1. Al2Mg2Se5 in P-3m1, No. 164, at 2 GPa: SCAN+rVV10 volume 22.1 Å³/atom
2. SrPd2O6 in P-31m: PET-OMat-S (machine-learned potential) bulk modulus 87 GPa
3. BiAu3Se4 in C2/m, No. 12: PBEsol density of states within about 0.2 eV of the Fermi level 0.287 states/eV per atom
4. In4CuAu4 in I-42m, No. 121: MACE-MPA-0 (machine-learned potential) formation energy -0.12 eV/atom
5. Ti6In2C in Fm-3m: PBEsol density of states within about 0.2 eV of the Fermi level 1.334 states/eV per atom, spin polarisation near the Fermi level -21.24 %, largest spin moment on one atom 0.241 μB
6. ScZrP2 in R-3m: PBEsol bulk modulus 124 GPa
7. Mg2BaSi2O7 in C2/c, No. 15: r2SCAN (remark: without LO-TO splitting) highest zone-center phonon 1042 cm-1
8. RuPdF6 in R-3, No. 148: optPBE-vdW (remark: doubtful: a missing or small moment may come from starting with too little spin, or none) magnetic moment 0.17 μB/atom
9. Al5CuAgRh in P3m1, No. 156: M06-SX density of states within about 0.2 eV of the Fermi level 0.220 states/eV per atom
10. YbSe in Pm-3m, No. 221: PBEsol density 9.426 g/cm³, mean distance to the nearest neighbour 3.067 Å, lattice constant a 3.541 Å, mean distance from the Yb site to its 8 nearest neighbours 3.067 Å
11. Al6Ga4TiHf in I-42m, No. 121: HSE06 calculated band gap 0.00 eV
12. CdNi6Mn in P-6m2, No. 187: PBEsol magnetic moment 0.73 μB/atom
13. CdPt2Fe in P4/mmm, No. 123: N12 density of states within about 0.2 eV of the Fermi level 0.626 states/eV per atom, mean Fermi velocity 4.578 10⁵ m/s, spin polarisation near the Fermi level -52.88 %, largest spin moment on one atom 2.854 μB, magnetocrystalline anisotropy (positive for an easy axis) -0.423 meV/atom, magnetocrystalline anisotropy per volume (positive for an easy axis) -4.476 MJ/m³
14. N in C2/c, No. 15: HSE06+D3 volume 21.1 Å³/atom
15. Ga2O3 in Pnma: HSE06 calculated smallest direct gap 3.565 eV [observed: Ga2O3 (β, C2/m): smallest direct gap = 4.9 eV (ARPES)]
16. MgSrO4 in C2, No. 5, (100) in-plane biaxial strain of +1.5%, no out-of-plane cell relaxation: HSE06 onset of strong absorption (10 per μm) 5.560 eV, reflectance at 589 nm 6.515 %, refractive index at 589 nm 1.685, extinction coefficient at 589 nm 0.000, refractive index at 193 nm 1.937, extinction coefficient at 193 nm 0.263
17. pyrochlore-type Zr2La2O7, (001)-plane biaxial strain: +1%: SCAN hole mass (harmonic mean over directions) 0.830 m_e
18. NiCaBr6 in R-3, No. 148: r2SCAN (remark: doubtful: two programs disagree under PBEsol) longitudinal speed of sound in a polycrystal 3.110 km/s
19. Cr4NiGaC2 in P-6m2, +0.75% uniaxial strain along [11-20]: PBEsol density of states within about 0.2 eV of the Fermi level 1.019 states/eV per atom, energy relative to the unstrained cell 0.525 meV/atom, uniaxial stress, positive in tension 2.275 GPa
20. A-type Y2O3 in P-3m1, -3.6% uniaxial strain along [1-100], other dimensions held: HSE06 calculated band gap 5.90 eV [observed: unstrained Y2O3 (cubic, Ia-3): band gap = 5.6 eV]
21. AgNa2RbO2 in I4/mmm, No. 139: r2SCAN volume 18.0 Å³/atom
22. SnHgCuAuTe4 in I-4, No. 82: PBEsol volume 30.9 Å³/atom
23. Hg5SSeTe3 in R3m: r2SCAN lattice constant a 4.512 Å, lattice constant c 55.22 Å, density 7.658 g/cm³, mean distance to the nearest neighbour 2.714 Å, shortest distance from Te to its first shell of neighbours 2.807 Å, longest distance from Te to its first shell of neighbours 2.842 Å
24. FeB in Pnma, No. 62: r2SCAN (remark: doubtful) volume 8.2 Å³/atom [observed: volume = 8.23 Å³/atom (300 K, diffraction)]